Calculated properties

## Rb2MnF5 in P4/mmm
DFT-PBEsol results
density: 3.573 g/cm³
mean distance to the nearest neighbour: 2.170 Å
lattice constant a: 5.994 Å
lattice constant c: 4.151 Å
mean distance from the Rb site to its 10 nearest neighbours: 2.981 Å
measured: a = 6.1, c = 4.14 Å (tetragonal)

## Ir2In5 in C2/c
OFR2 results
density of states within about 0.4 eV of the Fermi level: 0.287 states/eV per atom

## K2PbSnO4 in P-6m2
DFT-r2SCAN results
mean electron effective mass: 0.65 electron masses

## Li5AgO4 in C2/m
DFT-HSE06 results
remark: doubtful: it includes the strain energy of another functional's geometry
formation energy: -1.50 eV per atom

## C10H6S2 in P-1, at 1.5 GPa
DFT (LDA) results
remark: doubtful
hole mass (harmonic mean over directions): 2.843 m_e

## TiNbF6 in Fm-3m
SevenNet-0 (machine-learned potential) results
remark: without LO-TO splitting
highest zone-center phonon frequency: 573 cm⁻¹

## ordered Mg0.2Cd0.8S0.6Te0.1Se0.3 in Pm, at 6 GPa
DFT-PBEsol results
hole mass (harmonic mean over directions): 0.430 m_e

## Ti2CuAl2 in I4mm, (001) plane strained biaxially by -1%
DFT-r2SCAN results
volume: 14.9 Å³ per atom

## Ca3LaSe4 in Cmmm
MS-B86bl results
density of states within about 0.2 eV of the Fermi level: 0.279 states/eV per atom

## VO2 in Pa-3, on the lattice of SnO2
DFT-PBEsol results
net magnetic moment: 0.33 μB per atom

## Nb4Ga3 in P6/mmm, +0.5% uniaxial strain along [1-100]
PET-OMAD-S (machine-learned potential) results
energy relative to the unstrained cell: 0.211 meV/atom
uniaxial stress, positive in tension: 0.857 GPa

## ordered GaTe0.125Se0.5S0.375 in P3m1, (0001) plane strained biaxially by -1.6%
rev-vdW-DF2 results
remark: doubtful: the gap is so narrow that the bands may be crossed or inverted
calculated smallest direct gap: 0.086 eV

## ReFe2Si in Fm-3m
PET-OMat-S (machine-learned potential) results
formation energy: -0.06 eV per atom

## MgB4 in Pnma, (001) plane strained biaxially by +1.2%
DFT-PBEsol results
remark: doubtful: the gap is so narrow that the bands may be inverted
mean electron effective mass: 0.45 electron masses

## C6H9FO4 in P212121, at 4 GPa
PET-MAD-S 1.6+D3(BJ) (machine-learned potential) results
remark: without LO-TO splitting
highest zone-center phonon frequency: 3342 cm⁻¹

## gamma′-Co4N, at 16 GPa
DFT-PBEsol results
volume: 9.3 Å³ per atom

## TaVSi in P4/nmm
DFT-PBEsol results
formation energy: -0.61 eV per atom

## Ag2InSbSe4 in Cccm
DFT-r2SCAN results
formation energy: -0.33 eV per atom

## CsHg2TlTe4 in I222
PBEsol+D3(BJ) results
remark: doubtful: it relaxed to a cell whose proportions differ from the given one's by over 8%
formation energy: -0.25 eV per atom

## C6H3Cl3 in C2/c
HSE06+D3 results
volume: 15.2 Å³ per atom

## Al5InP2As4 in P3m1, uniaxial [1-100] strain of +2%
DFT (LDA) results
calculated smallest direct gap: 0.944 eV

## C5H5ClIAs in P21/m, at 1 GPa
r²SCAN+D3(BJ) results
remark: doubtful
mean electron effective mass: 1.53 electron masses

## ordered ZrSe1.5Te0.5 in P-6m2
r²SCAN+D3(BJ) results
volume: 26.6 Å³ per atom

## Cs2HfF4I2 in I4/mmm
DFT-r2SCAN results
remark: doubtful
hole mass (harmonic mean over directions): 3.871 m_e

## WO3 in P-421m, (110) plane strained biaxially by +1%
DFT-HSE06 results
lattice constant a: 7.565 Å
lattice constant c: 3.929 Å
density: 6.850 g/cm³
mean distance to the nearest neighbour: 1.783 Å
shortest distance from O to its first shell of neighbours: 1.754 Å
longest distance from O to its first shell of neighbours: 2.011 Å
measured: unstrained WO3 (P21/c): density 7.16 g/cm³ (crystalline, approximate)

## Pd5P in Cmme
DFT-r2SCAN results
density of states within about 0.4 eV of the Fermi level: 0.805 states/eV per atom

## Sb2S3 in P21/m
PET-MAD-S 1.6+D3(BJ) (machine-learned potential) results
volume: 25.2 Å³ per atom
measured: Sb2S3 (Pnma): volume 24.33 Å³/atom (225 K, diffraction)

## Na2Se5 in C2/m, strained +0.75% in shear between [001] and [010]
DFT-HSE06 results
onset of strong absorption (10 per μm): 2.009 eV
reflectance at 589 nm: 34.92 %
refractive index at 589 nm: 3.793
extinction coefficient at 589 nm: 0.585
refractive index at 193 nm: 1.463
extinction coefficient at 193 nm: 1.485

## HfFe4Al in F-43m, spins up-up-down-down
DFT (LDA) results
density of states within about 0.2 eV of the Fermi level: 1.655 states/eV per atom
largest spin moment on one atom: 0.694 μB
energy relative to the parallel start: 111.6 meV per Fe atom

## Au2ZnO4 in Fd-3m
AM05+U+SOC results
remark: doubtful: a missing or small moment may come from starting with too little spin, or none
calculated band gap: 0.00 eV

## HfCuSiP in P4/nmm
MACE-MPA-0 (machine-learned potential) results
bulk modulus: 158 GPa

## Sc2Nb6AsP3 in Amm2
DFT-r2SCAN results
density: 6.670 g/cm³
mean distance to the nearest neighbour: 2.651 Å
lattice constant a: 5.376 Å
lattice constant b: 5.375 Å
lattice constant c: 14.04 Å
mean distance from the Nb site to its first shell of neighbours: 2.814 Å